Relaxed structures from a DFT study of Mn on Zn's site in ZnInGaO4 (R3m); ordered model

They can include metastable forms, forms that only their symmetry keeps from distorting, and reference structures, such as a clean host or a free molecule. Many lattices were held, and may come from another functional.

A supercell with the defect (9 Ga, 9 In, 1 Mn, 36 O and 8 Zn atoms, charge +3, net moment 2 μB), relaxed in r2SCAN:
63
Lattice="-4.9757 -8.6182 0 -9.9514 0 0 3.3171 -3.8303 -8.603" pbc="T T T"
Zn -3.393 -9.552 -8.577
Zn -4.994 -6.777 -8.577
Zn -1.65 -6.696 -8.601
Mn -6.64 -3.832 -8.541
O -1.647 -10.748 -8.251
O -5.155 -4.667 -8.251
O 1.832 -4.685 -8.227
O -8.279 -10.523 -8.054
O -5.004 -10.536 -8.039
O -6.652 -7.681 -8.039
O -3.307 -7.653 -8.042
O 0.01 -7.646 -8.048
O -1.643 -4.783 -8.049
O -6.636 -3.831 -6.311
O -10.021 -9.608 -6.219
O -3.263 -9.611 -6.207
O -8.287 -6.641 -6.16
O -4.98 -6.638 -6.208
O -3.379 -3.874 -6.218
O 0.056 -3.856 -6.159
Ga -8.313 -10.544 -6.098
Ga -4.975 -10.537 -6.069
Ga -9.96 -7.658 -6.084
Ga -6.637 -7.658 -6.07
Ga -3.317 -7.66 -6.069
O -1.67 -6.709 -6.059
Ga -1.661 -4.795 -6.083
O -6.641 -9.58 -6.045
Ga -11.61 -10.542 -5.928
Ga -8.288 -4.784 -5.918
Ga -4.983 -4.783 -5.928
O -3.369 -1.944 -4.166
O -9.919 -7.689 -4.15
O -3.394 -7.704 -4.108
O -6.589 -7.644 -4.103
O -5.027 -4.765 -4.064
O -1.668 -4.743 -4.149
O -6.641 -1.969 -4.064
O 0.036 -1.882 -4.102
O -8.239 -4.756 -4.049
In -6.671 -9.596 -3.127
In -11.607 -6.7 -3.114
In -13.253 -9.587 -2.988
In -9.944 -9.578 -3.023
In -8.289 -6.711 -3.018
In -4.978 -6.682 -2.988
In -9.957 -3.821 -3.017
In -3.317 -3.82 -3.023
In -6.631 -3.828 -2.878
O -11.609 -8.6 -1.994
O -8.263 -8.634 -1.995
O -9.963 -5.751 -2.014
O -3.303 -5.751 -1.994
O -4.95 -2.856 -1.953
O -1.659 -2.837 -1.995
O -6.629 -5.774 -1.923
O -8.316 -2.852 -1.923
O -4.985 -8.622 -1.738
Zn -11.534 -8.564 -0.038
Zn -8.341 -8.574 -0.043
Zn -13.185 -5.703 -0.038
Zn -9.954 -5.745 -0.046
Zn -11.598 -2.934 -0.043

A supercell with the defect (25 Ga, 25 In, 1 Mn, 100 O and 24 Zn atoms, charge +3, net moment 2 μB), relaxed in r2SCAN:
175
Lattice="-8.2929 -4.7879 8.603 0 9.5758 8.603 -8.2929 4.7879 -8.603" pbc="T T T"
Mn -8.292 4.788 -8.572
O -8.292 4.788 -6.306
Ga -9.94 3.837 -5.906
Ga -6.643 3.837 -5.907
Ga -8.292 6.692 -5.906
O -9.894 3.863 -4.043
O -6.689 3.863 -4.043
O -8.292 6.639 -4.043
In -13.256 1.923 -3.085
In -3.328 1.923 -3.085
In -8.292 10.52 -3.085
In -9.943 1.906 -2.983
In -6.641 1.906 -2.983
In -11.613 4.8 -2.983
In -4.97 4.8 -2.983
In -9.962 7.659 -2.983
In -6.621 7.66 -2.983
In -8.292 4.788 -2.835
O -11.617 2.869 -1.976
O -4.967 2.869 -1.976
O -8.292 8.628 -1.976
O -8.292 2.843 -1.917
O -9.977 5.761 -1.917
O -6.606 5.762 -1.918
Zn -13.178 0.046 -0.053
Zn -3.406 0.046 -0.053
Zn -14.842 2.929 -0.053
Zn -1.742 2.929 -0.053
Zn -9.956 11.391 -0.053
Zn -6.628 11.39 -0.053
Zn -11.592 2.883 0
Zn -4.992 2.883 0
Zn -8.292 8.599 0
Zn -8.292 2.854 0.064
Zn -9.966 5.756 0.064
Zn -6.616 5.756 0.064
O -13.274 1.912 0.544
O -3.31 1.912 0.544
O -8.292 10.541 0.544
O -9.968 1.892 0.558
O -6.615 1.892 0.558
O -11.638 4.784 0.558
O -8.291 4.789 0.552
O -4.945 4.785 0.558
O -9.962 7.689 0.558
O -6.622 7.689 0.558
O -13.34 -0.04 2.4
O -3.243 -0.04 2.4
O -14.998 2.831 2.4
O -1.585 2.831 2.4
O -9.949 11.575 2.4
O -6.634 11.575 2.4
Ga -11.615 -0.972 2.523
Ga -8.292 -0.959 2.523
Ga -4.968 -0.973 2.523
O -9.964 -0.014 2.509
O -6.619 -0.014 2.509
Ga -13.29 1.903 2.522
Ga -9.961 1.907 2.526
Ga -6.622 1.907 2.526
Ga -3.294 1.903 2.522
O -11.637 2.857 2.504
O -8.292 2.863 2.483
O -4.946 2.857 2.504
Ga -14.943 4.791 2.523
Ga -11.621 4.784 2.526
Ga -8.291 4.789 2.527
Ga -4.961 4.784 2.526
Ga -1.64 4.791 2.523
O -13.287 5.742 2.509
O -3.296 5.742 2.509
O -9.959 5.751 2.483
O -6.624 5.751 2.483
Ga -13.27 7.663 2.523
Ga -9.952 7.675 2.525
Ga -6.631 7.675 2.525
Ga -3.313 7.663 2.523
O -11.615 8.639 2.509
O -4.968 8.639 2.509
O -8.292 8.652 2.504
Ga -11.619 10.547 2.523
Ga -4.964 10.548 2.523
Ga -8.292 10.56 2.522
O -11.653 -0.931 4.47
O -8.292 -0.935 4.476
O -4.931 -0.931 4.47
O -13.311 1.891 4.46
O -9.955 1.924 4.468
O -6.628 1.924 4.468
O -3.272 1.89 4.46
O -14.926 4.737 4.469
O -1.657 4.737 4.469
O -11.604 4.78 4.468
O -8.292 4.788 4.466
O -4.979 4.78 4.468
O -13.248 7.65 4.476
O -3.335 7.65 4.476
O -9.941 7.662 4.468
O -6.643 7.662 4.468
O -11.564 10.559 4.469
O -8.292 10.585 4.46
O -5.019 10.559 4.469
In -8.292 -2.824 5.544
In -9.955 0.021 5.532
In -6.628 0.021 5.532
In -11.607 2.874 5.538
In -8.292 2.881 5.547
In -4.976 2.874 5.537
In -13.252 5.731 5.532
In -9.944 5.742 5.547
In -6.639 5.742 5.547
In -3.331 5.731 5.532
In -14.884 8.595 5.543
In -11.588 8.613 5.531
In -8.292 8.617 5.537
In -4.995 8.613 5.531
In -1.699 8.595 5.543
O -9.957 -1.906 6.602
O -6.627 -1.906 6.603
O -11.598 0.971 6.622
O -8.292 0.962 6.602
O -4.985 0.971 6.622
O -13.251 3.834 6.622
O -9.95 3.831 6.608
O -6.633 3.831 6.608
O -3.332 3.833 6.622
O -14.922 6.694 6.602
O -11.606 6.702 6.601
O -8.292 6.704 6.608
O -4.978 6.702 6.601
O -1.662 6.694 6.602
O -13.256 9.578 6.602
O -9.944 9.561 6.622
O -6.639 9.561 6.622
O -3.327 9.578 6.602
Zn -11.596 0.978 8.598
Zn -8.292 0.994 8.561
Zn -4.987 0.978 8.598
Zn -13.244 3.832 8.598
Zn -9.94 3.837 8.574
Zn -6.643 3.837 8.574
Zn -3.339 3.832 8.598
Zn -11.578 6.686 8.561
Zn -8.292 6.692 8.574
Zn -5.005 6.686 8.561
Zn -9.94 9.556 8.598
Zn -6.643 9.556 8.598
O -8.292 -3.085 8.932
O -15.109 8.726 8.932
O -1.475 8.726 8.932
O -9.923 -0.002 9.158
O -6.66 -0.001 9.158
O -11.592 2.883 9.166
O -8.292 2.881 9.172
O -4.992 2.883 9.166
O -9.944 5.742 9.172
O -6.64 5.742 9.172
O -13.255 5.771 9.158
O -3.328 5.771 9.158
O -11.624 8.596 9.157
O -8.292 8.599 9.165
O -4.959 8.596 9.157
Ga -8.292 2.892 11.14
Ga -9.935 5.737 11.14
Ga -6.649 5.737 11.14
O -8.292 0.983 11.165
O -9.946 3.833 11.159
O -6.637 3.833 11.159
O -11.588 6.692 11.165
O -8.292 6.7 11.159
O -4.996 6.692 11.165
O -8.292 2.917 13.142
O -9.912 5.724 13.142
O -6.671 5.724 13.142
O -8.292 4.788 15.454

A supercell with the defect (9 Ga, 9 In, 1 Mn, 36 O and 8 Zn atoms, charge +3, net moment 2 μB), relaxed in HSE06:
63
Lattice="-4.9688 -8.6062 0 -9.9376 0 0 3.3125 -3.825 -8.6122" pbc="T T T"
Zn -3.389 -9.539 -8.599
Zn -4.987 -6.771 -8.599
Mn -6.625 -3.825 -8.594
O -1.641 -10.758 -8.289
O 1.859 -4.663 -8.269
O -5.167 -4.647 -8.288
O -8.262 -10.507 -8.054
O 0.019 -7.637 -8.05
O -1.636 -4.77 -8.051
O -4.993 -10.519 -8.04
O -6.638 -7.67 -8.04
O -3.303 -7.644 -8.044
O -6.623 -3.825 -6.288
O -10.012 -9.6 -6.219
O -3.247 -9.603 -6.203
O -8.269 -6.62 -6.162
O -4.97 -6.618 -6.204
O -3.381 -3.872 -6.218
O 0.07 -3.853 -6.161
Ga -8.302 -10.531 -6.104
Ga -4.962 -10.522 -6.075
Ga -9.943 -7.647 -6.091
Ga -6.624 -7.643 -6.076
Ga -3.308 -7.648 -6.076
O -1.665 -6.699 -6.068
Ga -1.656 -4.788 -6.09
O -6.628 -9.565 -6.044
Ga -11.59 -10.532 -5.908
Ga -8.267 -4.774 -5.899
Ga -4.978 -4.772 -5.908
O -9.902 -7.677 -4.159
O -1.661 -4.737 -4.159
O -3.365 -1.943 -4.172
O -3.385 -7.692 -4.114
O -6.575 -7.634 -4.107
O -5.014 -4.756 -4.055
O -6.625 -1.965 -4.055
O 0.039 -1.878 -4.106
O -8.226 -4.75 -4.042
In -6.664 -9.585 -3.151
In -11.586 -6.689 -3.127
In -13.228 -9.574 -3.002
In -9.925 -9.563 -3.03
In -8.274 -6.703 -3.027
In -4.967 -6.67 -3.001
In -9.942 -3.815 -3.027
In -3.307 -3.814 -3.03
In -6.618 -3.822 -2.877
O -11.587 -8.586 -2.014
O -8.249 -8.622 -2.016
O -9.946 -5.743 -2.028
O -3.292 -5.742 -2.014
O -4.937 -2.851 -1.963
O -1.653 -2.833 -2.016
O -6.616 -5.767 -1.941
O -8.302 -2.847 -1.941
O -4.97 -8.607 -1.761
Zn -8.326 -8.556 -0.056
Zn -11.51 -8.544 -0.052
Zn -13.155 -5.694 -0.052
Zn -9.936 -5.736 -0.051
Zn -11.574 -2.932 -0.057
Zn -4.955 -2.86 0.001

A supercell with the defect (9 Ga, 9 In, 1 Mn, 36 O and 8 Zn atoms, charge +3, net moment 2 μB), relaxed in PBEsol:
63
Lattice="-4.9748 -8.6167 0 -9.9497 0 0 3.3166 -3.8296 -8.5971" pbc="T T T"
Zn -3.388 -9.549 -8.574
Zn -4.99 -6.775 -8.574
Mn -6.634 -3.83 -8.53
O -1.642 -10.746 -8.248
O -5.15 -4.665 -8.248
O 1.835 -4.683 -8.217
O -8.27 -10.519 -8.053
O -5.001 -10.532 -8.039
O -6.647 -7.681 -8.039
O -3.3 -7.649 -8.04
O 0.012 -7.641 -8.048
O -1.638 -4.783 -8.049
O -6.629 -3.828 -6.324
O -10.016 -9.606 -6.228
O -3.257 -9.609 -6.215
O -8.282 -6.64 -6.166
O -4.975 -6.635 -6.216
O -3.376 -3.873 -6.226
O 0.059 -3.854 -6.166
Ga -8.306 -10.541 -6.095
Ga -4.97 -10.533 -6.068
Ga -9.955 -7.656 -6.082
Ga -6.631 -7.656 -6.069
Ga -3.311 -7.657 -6.067
O -1.666 -6.707 -6.052
Ga -1.658 -4.794 -6.082
O -6.635 -9.577 -6.038
Ga -11.604 -10.538 -5.926
Ga -8.283 -4.783 -5.927
Ga -4.977 -4.781 -5.927
O -3.366 -1.943 -4.163
O -9.912 -7.689 -4.149
O -3.39 -7.702 -4.105
O -6.583 -7.64 -4.101
O -8.234 -4.754 -4.055
O -5.021 -4.766 -4.062
O -1.665 -4.741 -4.148
O -6.637 -1.965 -4.062
O 0.041 -1.882 -4.1
In -6.665 -9.592 -3.126
In -11.602 -6.698 -3.117
In -13.249 -9.583 -2.982
In -9.939 -9.575 -3.021
In -8.283 -6.709 -3.021
In -4.973 -6.683 -2.981
In -9.951 -3.819 -3.02
In -3.312 -3.82 -3.021
In -6.627 -3.827 -2.883
O -11.602 -8.597 -1.993
O -8.257 -8.632 -1.995
O -9.957 -5.749 -2.019
O -3.297 -5.749 -1.993
O -4.946 -2.856 -1.956
O -1.654 -2.835 -1.995
O -6.625 -5.771 -1.925
O -8.31 -2.852 -1.925
O -4.981 -8.62 -1.735
Zn -9.948 -5.743 -0.054
Zn -11.53 -8.562 -0.037
Zn -8.332 -8.572 -0.043
Zn -13.18 -5.702 -0.037
Zn -11.591 -2.929 -0.043
Zn -4.963 -2.864 -0.003
